DFT results

HfNbS4 [P2/m]
functional: PET-OMAD-S (machine-learned potential)
remark: doubtful: it includes the strain energy of another functional's geometry
ΔHf: -1.31 eV atom⁻¹

hexagonal InS [P6_3/mmc, #194], isolated sheet, 2-layer
functional: HSEsol
ionization potential (IP): 6.67 eV

tetragonal ZnAlInSe4 [I-4, #82]
functional: HSEsol
calculated largest spacing between adjacent energy levels near the Fermi level: 2.502 eV
calculated E_LUMO − E_HOMO: 2.502 eV

PbSiGe2 [Pmn21], (100) surface, 6.3 Å film
functional: DFT (PBE)
specific surface energy: 0.54 J m-2

orthorhombic Co4HfZrSi4 [Cmmm, #65]
functional: LAK
mean density of states in a window of roughly ±0.4 eV centred on EF: 0.423 states/eV per atom

rhombohedral ordered Mg0.5Zn0.5Se [R3m, #160]
functional: DFT (PBEsol)
atomic volume: 24.2 Å³/atom

beta-Ga2O3 [C2/m], (100) surface, 18.2 Å film
functional: DFT (PBE)
CBM depth below vacuum: 5.00 eV
observed: electron affinity = 4 eV (single crystal, (100) face, photoemission spectroscopy)

rhombohedral In2Te3 [R-3m, #166], Bi substitutional on Te (6-fold site), 1 of 21 replaced
functional: PBE+D3(BJ)
remark: doubtful
cell parameter along the c axis: 28.00 Å

rhombohedral ordered Sn0.5Si0.5C [R3m, #160], In substitutional on Si, 1 of 7 replaced
functional: DFT (PBE)
calculated largest spacing between adjacent energy levels near the Fermi level: 1.268 eV
calculated E_LUMO − E_HOMO: 0.000 eV

Zr3Cu2Au2Pb2 [Amm2]
functional: DFT (PBEsol)
mean bond length at the Au site for 6-fold coordination: 2.742 Å

YSc3AlN5 [Imm2], C substituting for N (site 2 of 5), 10% C
functional: AM05
remark: doubtful
total magnetization of the cell: 0.439 Bohr magnetons
maximum local spin moment: 0.244 Bohr magnetons

B2 MgSc [Pm-3m], (110) surface, 12.6 Å film
functional: DFT (PBEsol)
mean density of states in a window of roughly ±0.2 eV centred on EF: 1.373 states/eV per atom